Computed values

When tetragonal Pb$_3$SnSeTe$_3$ in P4/mmm ([110] axis strained uniaxially by +1%) is calculated with PBE, the cell volume per atom is 34 Å³/atom.
When tetragonal CsInCl$_4$ in P4$_2$/nmc is calculated with PBEsol, the cell volume per atom is 37 Å³/atom.
We ran PET-MAD-S 1.6 (machine-learned potential) on zinc-blende HgSe in F-43m (-2.4% biaxial strain in the (111) plane) and found that its strain energy per atom is 7.585 meV atom⁻¹ and its mean biaxial stress (tension positive) is -1.724 GPa.
We ran PBE on cubic Cs$_2$YAgF$_6$ in Fm$\bar{3}$m (+4.5% (110) biaxial strain, out-of-plane dimension fixed) and found that its lowest ω$_{opt}$(Γ) (< 0 if imaginary) is 14.50 cm-1, its average ε$_∞$ is 2.341 and its directionally averaged long-wavelength refractive index is 1.530.
When a 2D sheet of Sc$_2$Sb$_2$SeS$_3$Te$_2$ is calculated with PBEsol, the lowest ω$_{opt}$(Γ) (< 0 if imaginary) is 59.81 cm-1.
When rhombohedral CdMg$_4$S$_3$Se$_2$ in R3m is calculated with r2SCAN+rVV10, the formation energy from the elements is -1.4 eV per atom.
We ran PET-OMat-S (machine-learned potential) on monoclinic Ta$_2$TiVGe$_4$ in P2/m and found that its lowest ω$_{opt}$(Γ) (< 0 if imaginary) is -36.22 cm-1.
We ran r2SCAN on AgCu4 in C2/m (-1% biaxial strain in the (100) plane) and found that its unit-cell edge length a is 8.712 Å, its unit cell dimension b is 2.653 Å, its c is 6.362 Å, its D$_{calc}$ is 9.530 g cm⁻³, its mean nearest-neighbour distance is 2.507 Å and its minimum first-shell distance around Ag is 2.603 Å.
We ran PBEsol on zinc-blende SiGe in F-43m and found that its G$_{Hill}$ is 57.18 GPa, its Young's modulus (Voigt–Reuss–Hill average) is 138.8 GPa and its E − E(Cm) is -8.78 meV atom⁻¹.
When orthorhombic YAgS$_2$O$_8$ in Amm2 is calculated with LDA, the formation energy from the elements is -2.1 eV per atom.
We ran TPSS on orthorhombic TaNbV$_2$O$_{10}$ in Amm2 (+3% biaxial strain parallel to (001)) and found that its calculated direct band gap is 1.855 eV.
When trigonal calcium nitride hydride (Ca$_2$NH) in P$\bar{3}$m1 (+1.5% [11$\bar{2}$0]/[1$\bar{1}$00] shear strain) is calculated with PET-OMAD-S (machine-learned potential) (remark: without LO-TO splitting), the top zone-centre optical mode is 743 cm-1.
Experimentally, Ni2In (P63/mmc) has a volume of 12.97 Å³/atom (diffraction). We ran r2SCAN on B82 Ni$_2$In and found that its cell volume per atom is 14 Å³/atom.
We ran PET-OMAD-S (machine-learned potential) on GeSi3 in P-4m2 (+3.6% biaxial strain in the (100) plane) and found that its lowest ω$_{opt}$(Γ) (< 0 if imaginary) is 124.7 cm-1.
We ran PBE on rhombohedral Co$_2$OS in R3m and found that its electronic density of states near the Fermi level (within about 0.2 eV) is 1.832 states/eV per atom, its mean carrier speed at the Fermi energy is 1.003 10⁵ m/s and its largest atomic spin magnetic moment is 1.947 Bohr magnetons.
We ran GW (G0W0 from PBE) on cubic perovskite cesium germanium bromide and found that its calculated direct band gap is 1.237 eV.
When SrAl3Ga in Cmmm is calculated with PET-OMat-S (machine-learned potential), the cell volume per atom is 22 Å³/atom.
We ran MACE-MPA-0 (machine-learned potential) on rhombohedral FeNi in R$\bar{3}$m and found that its formation energy from the elements is 0.0 eV per atom.
We ran r2SCAN on tetragonal Ba$_2$SrMn$_2$O$_6$ in I4/mmm and found that its calculated band gap on the k-point mesh, which may exceed the true gap (0 if below 0.1 eV) is 0.00 eV.
We ran PBEsol on orthorhombic Fe$_3$Co$_4$Ni$_5$ in Pmm2 (+3.6% [001]/[010] shear strain) and found that its calculated band gap is 0.0 eV.
When trigonal La$_3$ScO$_6$ in P3m1 is calculated with SevenNet-0 (machine-learned potential), the cell volume per atom is 15 Å³/atom.
We ran r2SCAN on a 2D sheet of thallium(I) oxide (Tl$_2$O) (-3% in-plane biaxial strain) and found that its CBM depth below vacuum is 4.0 eV.
When Au6GaAlF12 in R-3m (at 10 GPa) is calculated with HSE06@PBE, the calculated band gap is 1.3 eV.
When orthorhombic GaAl$_2$Bi$_3$ in Imm2 is calculated with PBEsol, the G$_{Hill}$ is 21.56 GPa, the Young's modulus (Voigt–Reuss–Hill average) is 55.35 GPa, the polycrystalline Poisson's ratio ν (Hill average) is 0.284, the longitudinal acoustic velocity (polycrystalline average) is 3.313 km/s, the polycrystalline transverse sound velocity is 1.820 km/s and the Debye characteristic temperature from elastic data is 190.4 K.
We ran GFN1-xTB (tight binding) on Ge2Si3 in R3m and found that its cell volume per atom is 23 Å³/atom.
When orthorhombic Ga$_3$BP$_3$Sb in Pmm2 is calculated with r2SCAN (remark: doubtful), the electronic density of states near the Fermi level (within about 0.2 eV) is 0.026 states/eV per atom.
We ran HSEsol on rhombohedral K$_2$O$_6$BrCl in R3m ([1$\bar{1}$00] axis strained uniaxially by +1.2%) and found that its calculated direct band gap is 5.832 eV.
We ran LAK on tetragonal Ca$_2$InTaO$_6$ in I4/m (in the Sr$_2$InTaO$_6$ lattice) (remark: doubtful) and found that its harmonic mean of the directional hole effective masses is 7.409 m₀.
In experiments on TlPbI3 (Cmcm), the band gap is 2.3 eV. When cubic thallium lead iodide (TlPbI$_3$) in Pm$\bar{3}$m is calculated with PBE, the calculated direct band gap is 1.144 eV.
We ran PBE on a 2D sheet of ordered As$_2$Se$_{1.5}$S$_{1.5}$ (+1% uniaxial strain along the shortest lattice vector) (remark: doubtful) and found that its CBM depth below vacuum is 3.7 eV.
We ran PBE+D3(BJ) on monoclinic InGa$_5$PAs$_5$ in Cm (+1.5% biaxial strain parallel to (010)) and found that its strain energy per atom is 4.669 meV atom⁻¹ and its mean biaxial stress (tension positive) is 2.068 GPa.
When NbW2ReS8 in P3m1 is calculated with LDA, the electronic density of states near the Fermi level (within about 0.4 eV) is 0.381 states/eV per atom.